| Crystal | Symmetry | Case | observed | Functional | Remark | Result |
|---|---|---|---|---|---|---|
| SnYZn | P3m1 | - | - | r²SCAN | - | calculated electronic band gap 0.00 eV |
| K2TeS3 | Cc | - | - | HSEsol | - | formation energy -0.80 eV per atom |
| LiMn2N3 | P3112 | - | - | r²SCAN | - | magnetic moment 0.00 μ_B/atom |
| AgCuIBr | P63mc | - | - | r2SCAN+rVV10 | - | formation energy -0.30 eV per atom |
| F4HgPb | Fddd | - | - | optB86b-vdW | - | atomic volume 16.0 A^3/atom |
| C2FeSm | Amm2 | double counting: fixed, kelvin: 600 | - | PBEsol+DMFT at 600 K with a fixed double counting | 4f levels left out | spectral weight on magnetic ions normalised to the total at the poorer edge of the DMFT energy gap, assigned 0 if there is no gap or a broad band sets it 0.0 % |
| GePtY | Imm2 | - | - | r²SCAN | - | density ρ 10.12 g/cm3; energy relative to competing phases 24 meV atom⁻¹; cohesive energy Ec 5.77 eV per atom; DOS at the Fermi level 0.61 per eV per atom |
| CdCr4MgO8 | F-43m | - | - | r2SCAN+U | - | highest magnetic moment on any atom 2.45 Bohr magnetons; magnetization 0.00 T; energy gain of the FM state over the most stable alternative spin configuration -13 meV per magnetic atom |
| CuNTeTh | P4/nmm | - | - | HSE06 | - | calculated electronic band gap 1.84 eV |
| LaBN2 | I4/mcm | - | - | HSE06 | - | calculated electronic band gap 2.37 eV |
| CdCs2Se2 | Ibam | - | - | HSE06, on r2SCAN+rVV10's cells | - | HSE06 band gap pressure coefficient 141 meV per GPa; HSE06 bandgap deformation potential dE_g/dlnV -3.02 eV |
| AgFeS2 | Pmc21 | - | - | r²SCAN | - | highest magnetic moment on any atom 3.39 Bohr magnetons; magnetization 0.00 T; energy gain of the FM state over the most stable alternative spin configuration -488.5 meV per magnetic atom |
| Ni2Mo3O8 | P63mc | - | band gap 1.7 eV (polar hexagonal A2Mo3O8 (kamiokite type), single crystal, optical transmittance) | r2SCAN+U | - | calculated electronic band gap 2.22 eV |
| F6Fe5H3O4 | P1 | - | - | r2SCAN+U | - | density ρ 4.03 g/cm3; energy relative to competing phases 45 meV atom⁻¹ |
| C2K2NiO6 | R-3m | - | - | r²SCAN | - | atomic volume 11.8 A^3/atom |
| Br3CdCu | Cc | - | - | r2SCAN+rVV10 | - | calculated electronic band gap 1.17 eV |
| Cs2Mn3NaSn3 | P6/mmm | - | - | r²SCAN | - | highest magnetic moment on any atom 4.39 Bohr magnetons; magnetization 0.00 T; abs(P(EF)) 0.0 %; energy gain of the FM state over the most stable alternative spin configuration -23 meV per magnetic atom |
| O4RhV | I41md | - | - | r²SCAN | - | density ρ 5.96 g/cm3; energy relative to competing phases 18 meV atom⁻¹; cohesive energy Ec 5.41 eV per atom |
| LiAcTeF2 | P-3m1 | - | - | HSE06 | - | calculated electronic band gap 3.52 eV |
| AsTeZr | Immm | - | - | r²SCAN | - | modulus of rigidity 51.7 GPa; Young's modulus 115 GPa |
| CdMgTe4Zn2 | I-4 | - | - | r2SCAN+rVV10 | - | magnetic moment 0.00 μ_B/atom |
| La5Pb3 | P63/mcm | - | - | r²SCAN | - | magnetic moment 0.37 μ_B/atom |
| Br2Se2Sn3 | C2/m | - | - | r2SCAN+rVV10 | - | density ρ 5.36 g/cm3; energy relative to competing phases 35 meV atom⁻¹; cohesive energy Ec 3.28 eV per atom |
| Ge3Mg2Mn3 | P63/mcm | - | - | r²SCAN | the magnetic order is undecided | magnetic moment 0.50 μ_B/atom |